Within PBE+U, Bi2Mo3O12 in No. 14 is found to have an electronic permittivity of 5.18. Within r2SCAN+D4, K3CdB5O10 in P21/c is found to have a lattice constant a of 7.532 Å, a lattice constant b of 18.696 Å, a lattice constant c of 8.345 Å and a cell angle β of 120.88 degrees. Within SCAN, stannite Cu2ZnGeSe4 is found to have a volume of 21.6 Å³ per atom. Experiment gives Cu2ZnGeSe4 (I-42m) a volume of 21.73 Å³/atom (diffraction). Within revPBE, Ba(N3)2 in P21/m is found to have a lattice constant a of 5.597 Å, a lattice constant b of 4.494 Å, a lattice constant c of 10.046 Å and a cell angle β of 98.73 degrees. When it is measured, a = 5.448, b = 4.399, c = 9.613 Å (single crystal, single-crystal X-ray diffraction, on the paper's own axes).